DFT results

A neutral hydrogen interstitial defect in ZnSnO3 (zinc tin oxide) in R32, #155 (40-atom cell) was studied in r²SCAN, where its calculated widest gap near the Fermi level equals 1.775 eV and its calculated gap between filled and empty levels equals 0.000 eV. Experiment gives undoped ZnSnO3 (R-3) a band gap of 3.7 eV (powder, optical absorption).
Within SG4, a substitutional germanium impurity at the tin site in Cu2Sn intermetallic in P4/nmm, #129 (1 in 8) (remark: doubtful: it includes the strain energy of another functional's geometry) is found to have a substitution energy of 0.34 eV.
A neutral vacancy on the magnesium sublattice (site 1 of 2) in Mg2CdZn3O6 (magnesium cadmium zinc oxide) in Pm, #6 (24-atom cell, from the pure elements) was studied in r²SCAN+D3(BJ)-ATM, where its defect formation energy equals 8.89 eV.
The (010) surface plane of In2TiF6 (indium titanium fluoride) in C2/m, #12 (11.3 Å film) was studied in r²SCAN, where its electron affinity equals 4.73 eV.
Within PET-OMat-S (machine-learned potential), a neutral ruthenium-on-silicon antisite in Ru2Si (ruthenium silicide) in C2/m, #12 (36-atom cell, Si-rich) is found to have a defect formation energy of 3.09 eV.
Within SCAN+rVV10, a (100) film of Zr2Sn (about 8 Å thick) is found to have a density of states within about 0.2 eV of the Fermi level of 1.213 states/eV per atom.
A neutral vacancy on the titanium sublattice in TiIrSi (titanium iridium silicide) in P31m, #157 (27-atom cell) was studied in GGA-PBEsol (remark: doubtful: the average over energy may be far from the value at the Fermi level itself, and can even change the other way), where its density of states within about 0.4 eV of the Fermi level equals 0.571 states/eV per atom.
A substitutional nitrogen impurity at the oxygen site (5-fold site) in SrTiO3 (strontium titanium oxide) in Imma, #74 (16.7% N) was studied in HSE, where its calculated gap between filled and empty levels equals 0.320 eV, its net spin moment of the cell equals 1 μB and its largest spin moment on one atom equals 0.550 μB.